First-principles data

| crystal | space group | case | functional | remark | result | lab value |
|---|---|---|---|---|---|---|
| zinc monoxide (ZnO) | - | - | DFT-PBEsol | without LO-TO splitting | highest zone-center phonon frequency 532 cm-1 | highest zone-centre phonon = 551.7 cm⁻¹ (single crystal, 10 K, inelastic neutron scattering) |
| HfNb2Mo3 | Cmmm | - | DFT-r2SCAN | - | volume 17.1 Å³/atom | - |
| hexagonal PtNi5 | P-6m2, no. 187 | +1.5% biaxial strain in the (0001) plane | DFT-PBEsol | doubtful | energy relative to the unstrained cell 5.855 meV/atom | - |
| monoclinic GaAlS3 | Cc, no. 9 | - | SCAN+rVV10 | - | formation energy -1.06 eV/atom | - |
| HfSSe | Pnma | - | PET-OMAD-S (machine-learned potential) | - | volume 20.5 Å³/atom | - |
| tetragonal TiCoAl2 | P4/mmm, no. 123 | - | DFT-r2SCAN | - | density 4.905 g/cm³; mean distance to the nearest neighbour 2.539 Å; lattice constant a 2.811 Å; lattice constant c 6.889 Å; mean distance from the Co site to its 8 nearest neighbours 2.449 Å | - |
| rhombohedral CsScO2 | R-3m, no. 166 | - | DFT-PBEsol | - | bulk modulus 103 GPa | - |
| rhombohedral zinc metagermanate (ZnGeO3) | R32, no. 155 | on the lattice of ZnSnO3 | DFT-HSE06 | - | calculated band gap 2.57 eV | - |
| cubic NaMoAl2F6 | Fm-3m, no. 225 | on the lattice of NaMoTl2F6 | DFT-HSE06 | - | largest spin moment on one atom 1.988 μB | - |
| cubic BaMgIn2 | Fm-3m, no. 225 | - | DFT-HSE06 | - | volume 30.1 Å³/atom | - |
| RhSi2 | Fm-3m | - | HSE03 | - | calculated band gap 0.00 eV | - |
| hexagonal La3Al4Ge2 | P-62m, no. 189 | - | DFT-PBEsol | - | elastic constant C33 127.7 GPa; elastic constant C44 66.61 GPa; Poisson's ratio (Hill average) 0.262; longitudinal speed of sound in a polycrystal 4.828 km/s; transverse speed of sound in a polycrystal 2.740 km/s; elastic Debye temperature 322.0 K | - |
| Pb3Se2Te | P21/m | - | DFT-PBEsol | - | lowest optical phonon at the zone centre (negative if imaginary) 29.38 cm⁻¹; mean lattice thermal conductivity at 300 K 1.295 W/(m K); mean lattice thermal conductivity at 300 K with a single isotope of each element 1.298 W/(m K) | - |
| trigonal Sc2CH2 | P-3m1, no. 164 | +1% biaxial strain in the (0001) plane | DFT-r2SCAN | - | strain normal to the (0001) plane -0.557 % | - |
| monoclinic CuAlSTe | Cc, no. 9 | - | GW (G0W0@r2SCAN) | - | calculated smallest direct gap 2.190 eV | - |
| tetragonal ScAlN2 | P4/nmm, no. 129 | at 3 GPa | SOGGA | - | lowest optical phonon at the zone centre (negative if imaginary) 196.4 cm⁻¹ | - |
| orthorhombic RbKAlF5 | Pmmm, no. 47 | +3% shear strain between [010] and [100] | HSE06+BSE | - | binding energy of the lowest direct exciton 1.751 eV; energy of the lowest bright exciton 7.115 eV; refractive index at 589 nm with excitons 1.427 | - |
| monoclinic Rb2I2BrCl | Cm, no. 8 | 1 + 1 superlattice | r2SCAN+D3(BJ) | - | mean electronic relative permittivity 3.149; long-wavelength refractive index (mean over directions) 1.774 | - |
| CuPdAs | P4/nmm | - | SOGGA11 | - | lowest optical phonon at the zone centre (negative if imaginary) 46.88 cm⁻¹ | - |
| YNi2Al | P63/mmc | - | DFT-PBEsol | - | elastic constant C33 123.1 GPa; elastic constant C44 39.38 GPa; Poisson's ratio (Hill average) 0.295; longitudinal speed of sound in a polycrystal 5.182 km/s; transverse speed of sound in a polycrystal 2.793 km/s; elastic Debye temperature 367.6 K | - |
| monoclinic SrYScTe4 | P2/m, no. 10 | +1.6% biaxial strain in the (001) plane | DFT-r2SCAN | - | volume 36.8 Å³/atom | - |
| trigonal InAl2N3 | P-3m1, no. 164 | +3% uniaxial strain along [1-100] | rMS-RPBEl | - | volume 10.1 Å³/atom | - |
| orthorhombic Ni9Fe2Sn | Immm, no. 71 | - | PET-OMat-S (machine-learned potential) | - | formation energy -0.08 eV/atom | - |
| rhombohedral InGa3Al3N7 | R3m, no. 160 | - | DFT-PBEsol | - | formation energy -0.82 eV/atom | - |
| tetragonal Hf3Zn2In | P4/mmm, no. 123 | +1% uniaxial strain along [001], other dimensions held | DFT-HSE06 | without LO-TO splitting | highest zone-center phonon frequency 178 cm-1 | - |
| orthorhombic Ti2VSi6 | C222, no. 21 | - | DFT-PBEsol | - | phonon-limited resistivity at 300 K 13.6 μΩ cm | - |
| tetragonal La2CoCuC | P4/mmm, no. 123 | - | DFT-PBEsol | - | resistivity times mean free path, ρλ (in the basal plane) 19.24 10⁻¹⁶ Ω m²; resistivity times mean free path, ρλ (along c) 12.16 10⁻¹⁶ Ω m²; Poisson's ratio (Hill average) 0.316; longitudinal speed of sound in a polycrystal 4.650 km/s; transverse speed of sound in a polycrystal 2.414 km/s; elastic Debye temperature 298.3 K | - |
| hexagonal Sc3Zn4Si2 | P-62m, no. 189 | - | vdW-DF-cx | - | volume 16.3 Å³/atom | - |
| trigonal AlGa3N2As2 | P3m1, no. 156 | - | r2SCAN-L | - | formation energy -0.21 eV/atom | - |
| monoclinic AgTaWMo | Pm, no. 6 | - | DFT-PBEsol | - | volume 16.3 Å³/atom | - |
| NaGeP | P3m1 | - | M06-2X | - | calculated band gap 3.22 eV | - |
| tetragonal Ag2Ni2AsP | P4mm, no. 99 | on the lattice of Rh2Ni2AsP | DFT-PBEsol | - | calculated band gap 0.00 eV | - |